Calculated properties

formula	symmetry	case	method	remark	volume per atom [Å^3/atom]	measured
coronene (C24H12)	-	-	r²SCAN+D3(BJ)-ATM	-	9.6	volume 9.92 Å³/atom (diffraction)
zinc chloride	Pnnm	-	PBEsol	-	20.3	ZnCl2 (P21/c): volume 25.10 Å³/atom (diffraction)
BaMgZn2	R3m	-	LDA	-	25.2	-
TaNi3	Pm-3m	-	mBEEF	-	11.9	TaNi3 (Pmmn): volume 12.22 Å³/atom (diffraction)
HfZrTi2Pd4Cu4Ga4	I-42m	P = 7.5 GPa	r²SCAN	-	14.3	-
SrAuBi	R3m	-	PBEsol	-	29.6	SrAuBi (P63/mmc): volume 28.80 Å³/atom (diffraction)
InGa2Y3N6	Amm2	-	r²SCAN	-	15.0	-
Co2PtAl4	R-3m	-	LDA	-	13.1	-
Sn3Ge2Si	P3m1	-	PBEsol	-	28.1	-
selenium monosulfide	P1	P = 6 GPa	rev-vdW-DF2	doubtful: it relaxed to a cell whose proportions differ from the given one's by over 8%	20.0	-
Ti6IrBi	Pm-3	at 3 GPa	vdW-DF-C09	-	16.2	-
MgCd2Zn3S6	P3m1	-	r²SCAN	-	21.9	-
VNbO4	P-4m2	-	r²SCAN	-	10.0	-
zirconium monosilicide	Cmmm	-	r²SCAN	-	18.3	ZrSi (Cmcm): volume 17.49 Å³/atom (diffraction)
FeV2TeS5	Cm	-	r²SCAN+rVV10	-	18.8	-
cesium tetrafluoroaurate	P4/mmm	-	r²SCAN	-	19.6	-
In5Ga3As5Sb3	R3m	-2.4% (0001) biaxial strain	r²SCAN	-	27.9	-
Fe4Pd4Pt5	I4/m	-	PET-OMat-S (machine-learned potential)	-	14.6	-
LaFe4Al8	I4/mmm	-	SevenNet-l3i5 (machine-learned potential)	-	15.1	-
La2Li3AlSn4	P-4m2	-	PET-OMAD-S (machine-learned potential)	-	22.6	-
YFeC2	Cc	-	r²SCAN	-	12.0	-
BaSrSn2Se4	P2/m	-	LDA	-	28.9	-
TaIr2Al5	I4/mmm	-	MS-PBEl	-	14.9	-
TaAg8	I4/mmm	+1.6% biaxial strain in the (001) plane	PET-OMat-S (machine-learned potential)	-	17.9	-
Ba2HfO4	I4/mmm	+0.5% (110) biaxial strain	PBEsol	-	16.4	-
NaV2S2O	P4/mmm	-	HSE06	-	17.3	-
Co3Ni2	P4/mmm	-	BEEF-vdW	-	11.0	-
C3BrN	P2_1/m	P = 8 GPa	r²SCAN+D3(BJ)	-	13.6	-
Al4InP2Sb3	Imm2	uniaxially strained by +1.5% along [001]	MACE-MPA-0 (machine-learned potential)	-	26.9	-
Hf3Ru2Ni	I4/mmm	I4/mmm order with 56% unlike pairs	MACE-MPA-0 (machine-learned potential)	-	16.7	-
ScNi3Ga2	P6_3/mmc	uniaxially strained by -3% along [0001]	PET-OMat-S (machine-learned potential)	-	13.5	-
CsHg	Pm-3m	-	r²SCAN	-	46.2	-